formula	symmetry	system	theory	remark	result	measured
Mg6SO3Se2	P1	at 3 GPa	evGW0@r²SCAN	-	theoretical smallest direct gap 4.813 eV	-
Al3Ga2InAs6	P3m1	keeping the InGa2Al3P6 lattice	r²SCAN+D3(BJ)-ATM	-	theoretical smallest direct gap 1.195 eV	-
Cd4BeS5	I-4m2	-	B1WC	-	theoretical smallest direct gap 2.290 eV	-
Ir2SbAsSe2	P2_1	uniaxial [001] strain of -2.25%	HSE06 hybrid DFT	-	theoretical smallest direct gap 2.078 eV	-
TaKO2	P6_3/mmc	-	HISS	-	theoretical smallest direct gap 2.475 eV	-
ordered Ga0.75Al0.25P0.25Sb0.75	Amm2	-	HSE06 hybrid DFT	-	theoretical smallest direct gap 0.217 eV	-
AuSr2O2Cl	R-3m	-	DFT (PBEsol)	-	theoretical smallest direct gap 2.585 eV	-
TaRhSn	F-43m	-	PBEsol0	-	theoretical smallest direct gap 2.777 eV	-
Al2SSe2	Cc	keeping the Ga2SSe2 lattice	PBE0	-	theoretical smallest direct gap 4.372 eV	-
Au3PSSe3	Cm	-	r²SCAN+D4+SOC	doubtful: the gap is so narrow that the bands may be crossed or inverted	theoretical smallest direct gap 0.432 eV	-
GeS2	I-42d	biaxial ε∥ = +3%, (001) plane	DFT (PBEsol)	-	theoretical smallest direct gap 2.566 eV	-
MgZnGeS4	I-4	-	mBEEF	-	theoretical smallest direct gap 3.091 eV	-
Rb2Ca2AsSb	P4mm	-	PBEsol+D3(BJ)	-	theoretical smallest direct gap 1.662 eV	-
MgBaPH	P6_3mc	(0001)-plane biaxial strain: -3%, cell clamped out of plane	EV93	-	theoretical smallest direct gap 1.951 eV	-
wolframite-type InVO4	P2/c	-0.75% biaxial strain in the (100) plane	HSE12s	-	theoretical smallest direct gap 3.382 eV	-
ZrGeO4	I41/a	-	HSE06 hybrid DFT	-	theoretical smallest direct gap 5.974 eV	-
MgSiPAs	I2_12_12_1	-	DD-r²SCANH	-	theoretical smallest direct gap 2.116 eV	-
F	Fmmm	at 2 GPa	RS-DDH	-	theoretical smallest direct gap 10.03 eV	-
M-type TaYO4	-	-	MS1	-	theoretical smallest direct gap 4.633 eV	optical gap = 5.0 eV (single crystal, absorption edge from Tauc plots of polarized transmittance)
PtNi3O6	R3	-	LDA+U	-	theoretical smallest direct gap 0.475 eV	-
TaLaBa2O6	C2/m	at 2.5 GPa	DFT (PBEsol)	-	theoretical smallest direct gap 3.735 eV	-
ZnN2F2	C2/m	at 1 GPa	vdW-DF2	-	theoretical smallest direct gap 4.549 eV	-
Ca2In2S5	P-3m1	+1.6% biaxial strain in the (0001) plane, other dimensions held	HSE06+D3	-	theoretical smallest direct gap 1.569 eV; energy relative to the unstrained cell 4.279 meV/atom; mean in-plane stress, positive in tension 1.718 GPa	-
ordered Cd0.75Zn0.25S0.75Se0.25	P3m1	-	mTASK	-	theoretical smallest direct gap 2.549 eV	-
TiAs2O6F2	P-3	keeping the TiP2O6F2 lattice	HSE06+D3	-	theoretical smallest direct gap 5.217 eV	-
bronze-phase TiO2	-	uniaxial [001] strain of +0.5%	DFT-LDA	-	theoretical smallest direct gap 2.901 eV	unstrained TiO2 (anatase, I41/amd): smallest direct gap = 3.98 eV (experiment quoted from earlier work)
RhAgCs2H6	P-3m1	-	LAK	-	theoretical smallest direct gap 2.991 eV	-
SnSb2S2Te2	R3m	uniaxial [1-100] strain of +0.8%	HSE06 hybrid DFT	-	theoretical smallest direct gap 0.190 eV	-
half-Heusler NiLuSb	F-43m	-	DFT (PBEsol)	-	theoretical smallest direct gap 1.218 eV	-
MgSrZn2O4	I-42m	-	DFT-LDA	-	theoretical smallest direct gap 1.673 eV	-
K2PbSTe	P21/m	+1.2% shear strain between [100] and [010]	HISS+SOC	-	theoretical smallest direct gap 1.770 eV	-
Pb4Se2STe	Cm	+2% uniaxial strain along [001], other dimensions held	HSE06 hybrid DFT	-	theoretical smallest direct gap 1.072 eV	-